DFT results

formula  symmetry  experimental value  theory  computed band gap [eV]
Cu2ZrOI4  Immm  -  r2SCAN+rVV10  0.20
Be3AsP  Cc  -  HSE  1.19
magnesium indium selenide  I-4  -  HSE  2.30
indium telluride chloride  P21/c  -  DD-RSH-CAM with spin-orbit coupling  2.87
potassium hexafluorotantalate(V)  P42/mcm  -  HSE  8.63
CaGaTeBr3  P3m1  -  HSE  2.69
cubic spinel zinc orthogermanate  Fd-3m  Zn2GeO4 (R-3): band gap 4.4 eV (powder, diffuse reflectance)  HSE  3.47
In2AlAsSe3  P3m1  -  HSE06+D3  1.02